trigonal Ta2W2S7Se (space group P3m1, #156), neutral antisite Se on the S sublattice (site 7 of 7), 36-atom cell, from the pure elements
functional: MACE-MPA-0 (machine-learned potential)
remark: doubtful: it includes the strain energy of another functional's geometry
formation energy: 0.4 eV

trigonal PtSeS (space group P3m1, #156), Sb atom occupying a S lattice site (site 2 of 3), 8.33% Sb
functional: LDA
density of states within about 0.4 eV of the Fermi level: 0.254 states/eV per atom

orthorhombic MgZn2O3 (space group Imm2, #44), Mn atom occupying a Zn lattice site, 10% Mn
functional: r²SCAN
net spin moment of the cell: 5 μB
largest spin moment on one atom: 4.409 μB

monoclinic H4MgCdO4 (space group C2/m, #12)
functional: r2SCAN+D3(BJ)
lattice constant a: 10.78 Å
lattice constant b: 3.288 Å
lattice constant c: 5.819 Å
density: 3.889 g/cm³
mean distance to the nearest neighbour: 1.208 Å
β of the conventional cell: 122.1 °

orthorhombic TiNbGe4(110) surface (space group F222, #22), 4.3 Å film
functional: PBEsol
density of states within about 0.2 eV of the Fermi level: 0.486 states/eV per atom

trigonal K3B2Nb3O12 (space group P31m, #157), Ba atom occupying a K lattice site, 1 in 6
functional: r²SCAN
mean distance from the doped site to its 17 nearest neighbours: 3.046 Å
change in volume per atom: -0.145 %

monoclinic W3MoS4Se4 (space group Pm, #6), neutral antisite Se on the W sublattice (site 1 of 3), 24-atom cell, from the pure elements
functional: PET-OMat-S+D3(BJ) (machine-learned potential)
formation energy: 5.1 eV

monoclinic ordered Mg0.5Zn0.5O (space group C2/m, #12)
functional: HSE06
calculated smallest direct gap: 4.304 eV
experiment: Mg0.5Zn0.5O (alloy, P63mc): band gap = 4.5 eV (film)